Calculated properties

| Crystal | Symmetry | Case | experimental value | Method | Remark | Result |
|---|---|---|---|---|---|---|
| In2NiY6 | P-62m | neutral vacant Y site (14-fold site), pure-element reservoirs, 27-atom supercell | - | DFT (LDA) | doubtful: it includes the strain energy of another functional's geometry | defect formation energy 2.54 eV |
| LiCaSn | P-6m2 | (11-20) surface, 9.7 Å film | - | DFT-r2SCAN | - | valence band maximum below the vacuum level 3.49 eV |
| Cd3Zn3Se5Te | Cm | neutral Te-on-Se antisite (site 2 of 5), 36-atom cell, from the pure elements | - | DFT (LDA) | doubtful: it includes the strain energy of another functional's geometry | defect formation energy 0.43 eV |
| SnPdZr | P6_3/mmc | neutral vacant Pd site, pure-element reservoirs, 36-atom supercell | - | r2SCAN+SOC | - | defect formation energy 1.44 eV |
| Pd2SrSb2(100) | P4/nmm | 11.6 Å thick | - | optB88-vdW | - | DOS within ~0.2 eV of EF 0.508 states/eV per atom |
| NbHfSe3Te | Pm | - | - | rVV10 | - | DOS within ~0.4 eV of EF 0.525 states/eV per atom; shear modulus (VRH average) 23.62 GPa; Young's modulus (Voigt–Reuss–Hill average) 58.51 GPa; Voigt-Reuss-Hill Poisson ratio ν_VRH 0.238 |
| InAu2 | I4/mcm | - | - | DFT-PBEsol | - | DOS within ~0.2 eV of EF 0.287 states/eV per atom; shear modulus (VRH average) 32.21 GPa; Young's modulus (Voigt–Reuss–Hill average) 87.75 GPa; single-crystal elastic constant C11 168.6 GPa; single-crystal elastic constant C12 102.9 GPa; single-crystal elastic constant C13 81.32 GPa |
| Cu2ZrF8 | I422 | (101) surface, 4.7 Å film | - | DFT-PBEsol | doubtful: two programs disagree under PBEsol | calculated band gap 0.56 eV |
| Zn5HgSe6 | P1 | - | - | PET-OMat-S+D3(BJ) (machine-learned potential) | - | formation energy per atom -0.46 eV atom⁻¹ |
| ordered V3Sn0.5Ge0.5 | Pm-3 | - | - | HISS | - | DOS within ~0.4 eV of EF 0.800 states/eV per atom |
| TaCo3 | P63/mmc | (0001) surface, 8.2 Å film | - | DFT-HSE06 | - | vacuum work function 4.68 eV |
| Ag2Au5(001) | C2/c | 7.5 Å thick | - | DFT-HSE06 | - | DOS within ~0.2 eV of EF 0.250 states/eV per atom |
| Ni2CoV3Si3(11-20) | P3m1 | 5.6 Å thick | - | DFT-HSE06 | - | vacuum work function 4.43 eV |
| ordered MoReS2.5Te1.5 | Pm | neutral vacant Te site (site 3 of 3), simulation box of 48 atoms | - | r2SCAN+rVV10 | - | DOS within ~0.4 eV of EF 0.363 states/eV per atom |
| MgCaS2(001) | Cmcm | 13.7 Å thick | - | DFT-HSE06 | - | E_vac − E_CBM 1.63 eV |
| Cu3AsS4 | I-42m | Mn substituting for As, 1 in 5 | - | r2SCAN+rVV10 | - | DOS within ~0.4 eV of EF 0.331 states/eV per atom; spin polarisation of the electronic states near the Fermi level 20.03 %; net spin magnetisation per cell 2.314 μB; largest on-site spin moment 3.489 μB |
| SnMnLi2Se4 | I-4 | Sb substitutional on Mn, substituted fraction x = 1/4 | undoped SnMnLi2Se4 (orthorhombic): band gap = 2.03 eV | CAM-B3LYP | - | calculated max. energy gap near EF 1.766 eV; calculated energy separation between the highest filled and lowest empty states 0.000 eV; largest on-site spin moment 4.516 μB |
| SrP2(001) | P2_1/c | 11.9 Å thick | bulk SrP2 (P21/c): band gap = 1.3 eV (UV-vis spectroscopy) | DFT-HSE06 | doubtful: the run may have ended in a false, metastable or unconverged electronic or spin state | calculated band gap 0.00 eV |
| Ni6RhZr2 | C2/m | - | - | DFT-PBEsol | - | DOS within ~0.2 eV of EF 0.985 states/eV per atom |
| MnScGe | P-62m | - | - | DFT-r2SCAN | - | magnetic moment 1.19 μB/atom |
| ZrNiCuAl | F-43m | - | - | r2SCAN+rVV10 | - | DOS within ~0.2 eV of EF 0.418 states/eV per atom; mean Fermi speed 3.904 10⁵ m/s |
| Al8C3N4 | R-3m | H substituting for C (4-fold site), 1 in 9 | - | DFT-HSE06 | - | DOS within ~0.4 eV of EF 0.034 states/eV per atom |
| FrK2H3 | P-3m1 | (11-20) surface, 8.3 Å film | - | PET-MAD-S 1.6+D3(BJ) (machine-learned potential) | - | γ_surf 0.29 J/m^2 |
| Ba2ZrMnO6 | Fm-3m | - | - | WC | not the ground state | magnetic moment 0.30 μB/atom |